DFT results

## ScFeRh2 (space group P4/mmm)
DFT (PBE) results
formation enthalpy: -0.48 eV atom⁻¹

## Cr2MnCN2 (space group P3m1, #156)
DFT (PBE) results
net spin moment: 0.00 μB per atom

## hexagonal CsMgCl3 (space group P63/mmc)
r2SCAN0 results
calculated minimum vertical gap between the valence and conduction bands: 7.88 eV
ρ: 3.09 g/cm3
energy relative to the most stable decomposition products: -32 meV per atom
lab value: band gap = 8.5 eV, density = 3.09 g/cm³ (hexagonal, CsNiCl3 type, single crystal, X-ray density)

## SnHgCs2Se4 (space group I-42m, #121)
r2SCAN+rVV10 results
V/N: 32.9 Å3/atom

## ReNbO4Cl4 (space group Cm, #8)
HSE06+D3 results
calculated VBM–CBM gap: 2.91 eV

## BeTiP (space group P63/mmc, #194)
r2SCAN meta-GGA results
V/N: 11.9 Å3/atom

## TcRuI4Cl2 (space group C2/m, #12)
HSE06+D3 results
highest magnetic moment on any atom: 1.94 Bohr magnetons
magnetisation μ0M: 0.00 T

## Pt2KO6 (space group P-31m, #162)
r2SCAN meta-GGA results
ρ: 6.21 g/cm3
cohesive energy (E_coh): 3.90 eV atom⁻¹
total DOS at the Fermi energy: 0.22 per eV per atom